DFT-PBEsol predicts that SnCdCu2O4 (No. 164) has a lattice parameter a of 3.407 Å, a c-axis lattice parameter of 11.45 Å, a density ρ of 6.092 g cm⁻³, an average nearest-neighbor distance of 1.894 Å, a shortest Cu–X distance (X in the first shell) of 1.747 Å and a largest Cu–ligand distance in the first coordination shell of 1.845 Å.
DFT (LDA) predicts that ordered Ga0.4In0.2Al0.4N (No. 160) ((0001) in-plane biaxial strain of -2%) has a lattice parameter a of 2.915 Å, a c-axis lattice parameter of 36.95 Å, a density ρ of 6.929 g cm⁻³, an average nearest-neighbor distance of 2.057 Å, a shortest In–X distance (X in the first shell) of 2.227 Å and a largest In–ligand distance in the first coordination shell of 2.235 Å.
DFT-PBE predicts that c-hafnium(IV) nitride ((111) in-plane biaxial strain of +2%) has a lattice parameter a of 6.767 Å, a density ρ of 12.69 g cm⁻³, an average nearest-neighbor distance of 2.179 Å, a shortest N–X distance (X in the first shell) of 2.174 Å, a largest N–ligand distance in the first coordination shell of 2.682 Å and an out-of-plane strain normal to (111) of -1.532 %. In the lab, unstrained Hf3N4 (I-43d) shows a = 6.701 Å (powder X-ray diffraction). In the lab, unstrained Hf3N4 (cubic (c-Hf3N4), I-43d) shows a density of 13.06 g/cm³.
DFT-PBEsol gives WTa (No. 65) ((001) in-plane biaxial strain of +2.4%) a lattice parameter a of 3.281 Å, a lattice parameter b of 4.673 Å, a c-axis lattice parameter of 4.405 Å, a density ρ of 17.94 g cm⁻³, an average nearest-neighbor distance of 2.746 Å and a shortest Ta–X distance (X in the first shell) of 2.746 Å.
DFT-PBEsol predicts that AgCuCl2 (No. 115) (at p = 4 GPa) has a lattice parameter a of 3.516 Å, a c-axis lattice parameter of 6.374 Å, a density ρ of 5.106 g cm⁻³, an average nearest-neighbor distance of 2.310 Å, a shortest Cl–X distance (X in the first shell) of 2.242 Å and a largest Cl–ligand distance in the first coordination shell of 2.513 Å.
DFT-PBE predicts that a 2D sheet of Zn2NCl has a lattice parameter a of 3.473 Å, an average nearest-neighbor distance of 2.069 Å and a vertical distance between the top and bottom atoms of 3.538 Å.
DFT (LDA) predicts that MgAg2 (Immm) (-2.25% uniaxial strain along [001]) has a lattice parameter a of 3.019 Å, a lattice parameter b of 3.849 Å, a c-axis lattice parameter of 8.518 Å, a density ρ of 8.054 g cm⁻³, an average nearest-neighbor distance of 2.828 Å and a shortest Mg–X distance (X in the first shell) of 2.828 Å.
DFT (r2SCAN) gives tin carbide (No. 186) (P63mc starting geometry) a lattice parameter a of 3.568 Å, a c-axis lattice parameter of 17.49 Å, a density ρ of 6.753 g cm⁻³, an average nearest-neighbor distance of 2.185 Å and a closest interatomic contact involving tin of 2.184 Å.